{"compound": "Ir4Ga3Si", "space_group": "Im-3m", "method": "PBE", "formation energy from the elements [eV atom⁻¹]": -0.34}
{"compound": "Ca2TiCrO6", "space_group": "P4/mmm", "method": "PBE", "D_calc [g/cm3]": 4.082, "mean nearest-neighbour distance [angstrom]": 2.061, "a-axis lattice constant [angstrom]": 3.823, "c [angstrom]": 7.680, "average Cr-site bond length (6 nearest neighbors) [angstrom]": 1.905}
{"compound": "gallium aluminum phosphide GaAlP2", "space_group": "P-4m2", "method": "LDA", "volume per atom [Å³ per atom]": 19.9}
{"compound": "monoclinic indium monoselenide", "space_group": "C2/m", "system": "(001) biaxial strain, ε = +2.4%", "method": "PET-MAD-S 1.6+D3(BJ) (machine-learned potential)", "remark": "without LO-TO splitting", "maximum zone-center phonon frequency (no LO-TO splitting) [cm-1]": 216, "observed": "unstrained InSe (γ (3R), R3m): highest zone-centre phonon = 225 cm⁻¹ (single crystal, A1 nonpolar mode, Raman scattering)"}
{"compound": "Al5P3As2", "space_group": "R3m", "system": "+4.5% biaxial strain in (0001), no Poisson relaxation", "method": "PBEsol", "electron effective mass [mₑ]": 0.34}
{"compound": "tungsten trioxide", "space_group": "Pm-3m", "method": "GW (G0W0 from PBE)", "theoretical energy gap [eV]": 0.86, "observed": "WO3 (γ, monoclinic I): band gap = 2.6 eV (298 K)"}
{"compound": "zinc manganese sulfide ZnMnS2", "space_group": "R3m", "system": "constrained to the CdMnS2 lattice", "method": "PBEsol", "theoretical energy gap [eV]": 0.49}
{"compound": "PbSiGe2", "space_group": "R3m", "system": "-1% uniaxial strain along [1-100]", "method": "PW91", "density of electronic states g(E) within roughly 0.2 eV on either side of the Fermi level [states/eV per atom]": 0.161, "mean carrier speed at the Fermi energy [10⁵ m/s]": 6.212, "strain energy per atom [meV per atom]": 0.574, "uniaxial stress (+ tensile, − compressive) [GPa]": -0.641}
{"compound": "Zn3SSe2", "space_group": "I-4m2", "method": "r²SCAN", "volume per atom [Å³ per atom]": 21.6}
{"compound": "magnesium zinc oxide MgZn5O6", "space_group": "Cm", "method": "PBE", "volume per atom [Å³ per atom]": 12.4}
{"compound": "Pd6InBBi", "space_group": "P-6", "method": "r²SCAN", "formation energy from the elements [eV atom⁻¹]": -0.29}
{"compound": "cadmium zinc telluride Cd2ZnTe3", "space_group": "I-4m2", "system": "-3% [001] uniaxial strain", "method": "r²SCAN", "volume per atom [Å³ per atom]": 32.4}
{"compound": "Si3P4", "space_group": "P31c", "method": "PBEsol", "volume per atom [Å³ per atom]": 19.9}
{"compound": "Ta2Ru2NiCo3", "space_group": "C2/m", "method": "MACE-MPA-0 (machine-learned potential)", "bulk modulus [GPa]": 246}
{"compound": "niobium selenide Nb2Se5", "space_group": "Pmmn", "method": "PBEsol", "elastic Debye temperature θD [K]": 119.1}
{"compound": "W-Co-Ni compound W4CoNi", "space_group": "R-3m", "method": "PET-OMat-S (machine-learned potential)", "remark": "without LO-TO splitting", "maximum zone-center phonon frequency (no LO-TO splitting) [cm-1]": 227}
{"compound": "Cd2SSe", "space_group": "P3m1", "method": "PBEsol", "volume per atom [Å³ per atom]": 26.3}
{"compound": "bcc sodium", "method": "PBEsol", "volume per atom [Å³ per atom]": 36.4, "observed": "volume = 37.71 Å³/atom (5 K, diffraction)"}
{"compound": "BC8 silicon", "method": "GFN1-xTB (tight binding)", "lowest Γ-point phonon frequency excluding acoustic modes (imaginary reported as negative) [cm-1]": 141.8}
{"compound": "CuAu-ordered InGaP2", "method": "WC", "bulk modulus [GPa]": 72}
{"compound": "tantalum niobium sulfide TaNbS5", "space_group": "Cm", "method": "MACE-MPA-0 (machine-learned potential)", "lowest Γ-point phonon frequency excluding acoustic modes (imaginary reported as negative) [cm-1]": 41.07}
{"compound": "CuFeSeTe", "space_group": "Pmm2", "system": "+1.6% biaxial strain in (001), no Poisson relaxation", "method": "rev-vdW-DF2", "mean nearest-neighbour distance [angstrom]": 2.468, "distance from selenium to the closest atom in its first coordination shell [angstrom]": 2.424, "maximum first-shell bond length around selenium [angstrom]": 2.432}
{"compound": "rock salt zinc oxide", "space_group": "Fm-3m", "method": "r2SCAN+rVV10", "theoretical energy gap [eV]": 1.52, "observed": "ZnO (phase not stated): band gap = 3.37 eV (direct, bulk, approximate)"}
{"compound": "cobalt platinum silicide CoPtSi2", "space_group": "P21", "method": "PBEsol", "a-axis lattice constant [angstrom]": 4.559, "b-axis length [angstrom]": 4.647, "c [angstrom]": 4.725, "D_calc [g/cm3]": 10.30, "mean nearest-neighbour distance [angstrom]": 2.360, "angle between the a and c axes of the conventional cell [degrees]": 91.52}
{"compound": "tungsten ruthenium nitride WRu2N3", "space_group": "P-6m2", "method": "PET-OMat-S (machine-learned potential)", "volume per atom [Å³ per atom]": 10.6}
{"compound": "indium oxide", "space_group": "R-3m", "method": "PET-OMAD-S (machine-learned potential)", "elastic tensor component C11 [GPa]": 173.2, "elastic tensor component C12 [GPa]": 145.5, "elastic tensor component C13 [GPa]": -0.34, "elastic tensor component C33 [GPa]": 7.52, "elastic tensor component C44 [GPa]": -5.70}
{"compound": "Ti3VC2N2", "space_group": "R3m", "method": "PBEsol", "formation energy from the elements [eV atom⁻¹]": -1.31}
{"compound": "scandium aluminum nitride ScAlN2", "space_group": "P3m1", "method": "PBEsol", "Voigt–Reuss–Hill shear modulus [GPa]": 62.51, "modulus of elasticity (Hill average) [GPa]": 166.3, "elastic tensor component C11 [GPa]": 271.4, "elastic tensor component C12 [GPa]": 125.8, "elastic tensor component C13 [GPa]": 133.2}
{"compound": "Na2AlInSi4O12", "space_group": "C2", "system": "(001) biaxial strain, ε = +2.4%", "method": "mBJ", "orientationally averaged effective hole mass (harmonic average) [mₑ]": 4.359}
{"compound": "lithium chromium vanadium oxide LiCrVO5", "space_group": "Pmn21", "method": "PBE+U", "volume per atom [Å³ per atom]": 12.5}
{"compound": "Al4SeS3", "space_group": "P3m1", "method": "PET-OMAD-S+D3(BJ) (machine-learned potential)", "formation energy from the elements [eV atom⁻¹]": -0.82}
{"compound": "GeSi4", "space_group": "R-3m", "method": "MACE-MPA-0 (machine-learned potential)", "elastic tensor component C44 [GPa]": 40.99}